Computed values

r²SCAN0 gives AlB2N3 (P63mc) a calculated max. energy gap near E<sub>F</sub> of 6.406 eV and a calculated E<sub>LUMO</sub> − E<sub>HOMO</sub> of 6.406 eV.
hybrid DFT (HSE06) gives a substitutional Bi impurity at the Hg site (Bi<sub>Hg</sub>) in Cd1 Hg1 Mg2 Se4 (I-42m, tetragonal) (substitution level 1/4) a calculated max. energy gap near E<sub>F</sub> of 1.557 eV and a calculated E<sub>LUMO</sub> − E<sub>HOMO</sub> of 0.000 eV.
PBEsol0 gives a neutral In vacancy (site 2 of 2) in MnIn2HfO6 (R3) (40-atom cell) (remark: doubtful) a calculated max. energy gap near E<sub>F</sub> of 2.636 eV.
hybrid DFT (HSE06) gives a substitutional S impurity at the P site (S<sub>P</sub>) (site 3 of 3) in As1 Ga6 P5 (P-4m2, tetragonal) (substitution level 1/20) a calculated max. energy gap near E<sub>F</sub> of 1.759 eV and a calculated E<sub>LUMO</sub> − E<sub>HOMO</sub> of 0.000 eV.
r²SCAN+rVV10 predicts that Ba3NiN2O (P4/mmm) has a calculated max. energy gap near E<sub>F</sub> of 0.448 eV and a calculated E<sub>LUMO</sub> − E<sub>HOMO</sub> of 0.448 eV.
mTASK gives O6 Sc1 Sr2 Ta1 (C2/m, monoclinic) a calculated max. energy gap near E<sub>F</sub> of 4.861 eV and a calculated E<sub>LUMO</sub> − E<sub>HOMO</sub> of 4.861 eV.
HSE06+D3(BJ) predicts that Br substituting for S (site 1 of 5) in Sn3Pt2S10 (C2/m) (1 in 30) has a calculated max. energy gap near E<sub>F</sub> of 1.876 eV and a calculated E<sub>LUMO</sub> − E<sub>HOMO</sub> of 0.000 eV.
r²SCAN+rVV10 predicts that a substitutional Bi impurity at the Ga site (Bi<sub>Ga</sub>) (site 1 of 2) in γ-GaSe (substitution level 1/14) has a calculated max. energy gap near E<sub>F</sub> of 1.359 eV and a calculated E<sub>LUMO</sub> − E<sub>HOMO</sub> of 1.359 eV. As measured, undoped GaSe (R3m) has a band gap of 2.01 eV (295 K, photoluminescence peak).
hybrid DFT (HSE06) predicts that a substitutional Ge impurity at the Sn site (Ge<sub>Sn</sub>) in Pb5 S5 Se1 Sn1 (P3m1, trigonal) (substitution level 1/4) has a calculated max. energy gap near E<sub>F</sub> of 0.760 eV and a calculated E<sub>LUMO</sub> − E<sub>HOMO</sub> of 0.760 eV.
rVV10 predicts that a substitutional Bi impurity at the Pb site (Bi<sub>Pb</sub>) (site 2 of 2) in O1 Pb1 (P6<sub>3</sub>mc, hexagonal) (substitution level 1/16) has a calculated max. energy gap near E<sub>F</sub> of 1.338 eV and a calculated E<sub>LUMO</sub> − E<sub>HOMO</sub> of 0.000 eV. Experimentally, undoped O1 Pb1 (α-O1 Pb1 litharge, tetragonal, P4/nmm) has a band gap of 1.92 eV.
hybrid DFT (HSE06) predicts that As1 Ga1 In2 P2 (I-4m2, tetragonal) has a calculated max. energy gap near E<sub>F</sub> of 1.195 eV and a calculated E<sub>LUMO</sub> − E<sub>HOMO</sub> of 1.195 eV.
DFT (r2SCAN) gives a substitutional Sb impurity at the S site (Sb<sub>S</sub>) (site 3 of 4) in S4 Se3 Te1 Zn8 (P3m1, trigonal) (substitution level 1/12) (remark: doubtful: the moment doesn't fit the electron count, so bands are partly filled on this k-mesh) a calculated max. energy gap near E<sub>F</sub> of 1.150 eV and a calculated E<sub>LUMO</sub> − E<sub>HOMO</sub> of 0.000 eV.